DFT results

Task: estimate the HSE06@PBE result for ordered Ge0.5Si2.5N4 in No. 82 ((100) biaxial strain, ε∥ = +4.5%, ε⊥ = 0).
Answer: computed direct band gap 4.493 eV

Task: estimate the PBE0 result for zinc-blende GaP.
Answer: computed direct band gap 3.449 eV
Experimentally, it has a smallest direct gap of 2.76 eV (300 K).

Task: estimate the PET-OMat-S (machine-learned potential) result for Sn2NiAu in No. 164.
Answer: mean atomic volume 20 Å3/atom

Q: What does PET-OMat-S+D3(BJ) (machine-learned potential) give for ordered BiTe0.5Se0.5 in No. 156?
A: The mean atomic volume is 31 Å3/atom.

Task: estimate the GLLB-SC result for AlBN2 in No. 156 ((0001) biaxial strain, ε∥ = -4.5%, ε⊥ = 0).
Answer: computed bandgap energy 5.6 eV

Q: What does GGA-PBE give for NiPtW2 in No. 47?
A: The maximum distance from Ni to its first-shell neighbors is 2.729 Å.

Q: What does GGA-PBEsol give for a sheet of NbCoTe2 (remark: without LO-TO splitting)?
A: The ω_max(Γ) is 305 cm-1.

Task: estimate the B3LYP result for beta-V2Mn2O7 ((100) biaxial strain, ε∥ = +3%, ε⊥ = 0).
Answer: net magnetization 0.9 μB per atom

Task: estimate the r²SCAN result for NbTi5C2N2 in C2 (-2% biaxial strain in the (001) plane).
Answer: maximum distance from N to its first-shell neighbors 2.124 Å and lattice strain perpendicular to the (001) planes 1.338 %

Q: What does GGA-PBEsol give for Ti3GeO8 in No. 3?
A: The avg. NN distance at the Ti site (6 neighbors) is 1.962 Å.

Task: estimate the GGA-PBEsol result for WS2 in No. 194 (at 3 GPa).
Answer: computed direct band gap 1.840 eV
Measurements on WS2 (P63/mmc) at ambient pressure find a smallest direct gap of 2.0 eV (300 K, A exciton transition energy, exciton binding not added).

Task: estimate the PBE+D3(BJ) result for ordered W0.5Mo0.5Se0.75Te1.25 in No. 6 ([100]–[010] shear strain: +1.12%).
Answer: density of states within about 0.4 eV of the Fermi energy 0.316 states/eV per atom, energy relative to the unstrained structure 0.501 meV per atom and tangential stress 0.625 GPa

Task: estimate the r²SCAN result for ordered Cd0.25Mg0.75S0.5Se0.5 in No. 156 (at 8 GPa).
Answer: computed bandgap energy 2.6 eV

Q: What does PW91 give for fcc Au?
A: The density of states within about 0.2 eV of the Fermi energy is 0.284 states/eV per atom and the avg. Fermi velocity vF is 13.74 10⁵ m/s.

Task: estimate the WC result for PdNi7 in No. 225.
Answer: net magnetization 0.6 μB per atom

Task: estimate the LDA result for cubic ScLaO3.
Answer: mean atomic volume 13 Å3/atom
In the lab, ScLaO3 (Pnma) shows a volume of 13.31 Å³/atom (diffraction).